DFT results

Q: What does HSE06 give for Al2B2N3As in Cm?
A: The density of states within about 0.2 eV of the Fermi level is 0.086 states/eV per atom.

Q: What does r²SCAN give for a (001) slab of CoRh2Te4 (~12 Å thick, indexed on the ordered crystal's axes, outermost Te replaced by Se)?
A: The work function is 5.0 eV.

Q: What does PBEsol give for HfNb4N5 in I4/m?
A: The calculated band gap is 0.0 eV.

Task: estimate the r²SCAN result for a neutral Al-on-Hf antisite in YHfNi2Al4 in Amm2 (32-atom cell).
Answer: density of states within about 0.4 eV of the Fermi level 0.332 states/eV per atom

Q: What does r²SCAN give for Cd substituting for Al in MnCo2Al in P4/mmm (1 in 8)?
A: The density of states within about 0.4 eV of the Fermi level is 0.706 states/eV per atom, the spin polarisation near the Fermi level is -3.25 %, the net spin moment of the cell is 37.39 μB and the largest spin moment on one atom is 3.168 μB.

Task: estimate the r2SCAN+rVV10 result for the (100) facet of Ti2NbC2N in I4mm (9.2-Å-thick slab).
Answer: density of states within about 0.2 eV of the Fermi level 0.370 states/eV per atom

Q: What does r2SCAN+SOC give for UNiO4 in Imma?
A: The largest spin moment on one atom is 1.617 μB and the largest orbital moment on one atom, in size is 0.096 μB.

Q: What does r2SCAN+rVV10 give for S on the Br site (next to 3 Mn) in MnFeBr4 in R-3m (site fraction 1/16)?
A: The lattice constant a is 3.747 Å, the lattice constant c is 37.40 Å, the mean distance from the doped site to its 3 nearest neighbours is 2.396 Å and the change in volume per atom is -1.355 %.

Q: What does optB88-vdW give for a neutral vacancy on the Te sublattice (site 2 of 2) in SrPdTe in P-6m2 (36 atoms/cell)?
A: The density of states within about 0.4 eV of the Fermi level is 0.151 states/eV per atom.

Task: estimate the PBEsol result for S on the Se site in a sheet of Ta2BSe2 (site fraction 1/14).
Answer: density of states within about 0.4 eV of the Fermi level 0.353 states/eV per atom

Task: estimate the r2SCAN+SOC result for Cl on the S site (site 3 of 3) in TaMo3S6Se2 in P-6m2 (site fraction 1/18).
Answer: density of states within about 0.4 eV of the Fermi level 0.333 states/eV per atom

Task: estimate the PET-OMAD-S (machine-learned potential) result for ZrNbSb in I4/mmm.
Answer: volume 20 Å³/atom

Q: What does rVV10 give for a freestanding sheet of Mn2SnS6 in C2/m (2L)?
A: The largest spin moment on one atom is 2.883 μB.

Task: estimate the PET-OMat-S (machine-learned potential) result for neutral antisite As on the Sb sublattice (site 5 of 5) in Al6AsSb5 in Cm (48-atom supercell, elemental reference states).
Answer: defect formation energy -0.5 eV

Task: estimate the r2SCAN+D3(BJ) result for TaW3S7Se in Cm.
Answer: density of states within about 0.4 eV of the Fermi level 0.248 states/eV per atom

Q: What does PET-MAD-S 1.6+D3(BJ) (machine-learned potential) give for a sheet of AsP5 in Cm (1 layer)?
A: The energy of formation is 0.1 eV/atom.

Task: estimate the r²SCAN result for the (110) facet of Ti4VPd3 in P4/mmm (4.1-Å-thick slab).
Answer: spin polarisation near the Fermi level 27.57 % and largest spin moment on one atom 1.001 μB

Q: What does HSE12s give for the (001) facet of BaRh4Sn6 in I-42m (4.8-Å-thick slab)?
A: The work function is 4.6 eV.

Q: What does r²SCAN give for Au on the Mo site in wolframite-type NiMoO4 (site fraction 1/4) (remark: not the ground state)?
A: The net spin moment of the cell is 7 μB and the largest spin moment on one atom is 1.613 μB.

Q: What does HSE06 give for the (10-10) facet of Ag5Se in P-62m (8.7-Å-thick slab) (remark: doubtful)?
A: The density of states within about 0.2 eV of the Fermi level is 0.199 states/eV per atom.

Task: estimate the HISS result for the (10-10) facet of Y2ZrZn3 in P-3m1 (8.4-Å-thick slab).
Answer: work function 3.1 eV

Q: What does HSEsol give for the (001) facet of CaCoF4 in I4_1/a (5.5-Å-thick slab)?
A: The net moment is 0.5 μB/atom.

Q: What does r²SCAN give for a neutral native La interstitial in La3GeSe2 in Immm (30-atom supercell, elemental reference states)?
A: The defect formation energy is 4.0 eV.

Task: estimate the TASK result for trirutile NiTa2O6.
Answer: largest spin moment on one atom 1.711 μB
Experiment gives it an ordered moment of 1.6 μB (for Ni, 1.5 K, neutron powder diffraction).

Task: estimate the HSE12s result for a (100) slab of Ni2AuZn (ca. 8 Å thick, in the ordered crystal's own setting) (remark: doubtful: the cells may be in different spin or electronic states, so their differences needn't come from the stated change).
Answer: work function 4.9 eV

Task: estimate the r²SCAN result for Zn on the Ga site in La2Ni2Ga in C2/c (site fraction 1/6).
Answer: density of states within about 0.4 eV of the Fermi level 0.696 states/eV per atom

Q: What does PET-MAD-S 1.6 (machine-learned potential) give for Mg3Zn2CdSe3Te3 in Cm?
A: The volume is 29 Å³/atom.

Q: What does HSE03 give for Nb on the W site in Na2WO4 in I4_1/amd (site fraction 1/4)?
A: The calculated widest gap near the Fermi level is 5.276 eV, the calculated gap between filled and empty levels is 0.297 eV, the net spin moment of the cell is 1 μB and the largest spin moment on one atom is 0.238 μB.

Q: What does HSE12s give for Mg3Ni2In2 in R-3m?
A: The density of states within about 0.4 eV of the Fermi level is 0.268 states/eV per atom.

Task: estimate the TM result for the (11-20) surface of AlB2-type BaGa2 in P6/mmm (4.4 Å film).
Answer: work function 2.7 eV

Task: estimate the vdW-DF-cx result for a neutral H interstitial defect in SrPtAu11 in P-1 (26 atoms/cell).
Answer: density of states within about 0.4 eV of the Fermi level 0.259 states/eV per atom

Q: What does PBEsol give for ordered Ta0.5Nb0.5C in P4/mmm?
A: The density of states within about 0.4 eV of the Fermi level is 0.335 states/eV per atom and the energy of mixing from NbC and TaC in the Fm-3m structure is -2.113 meV/atom.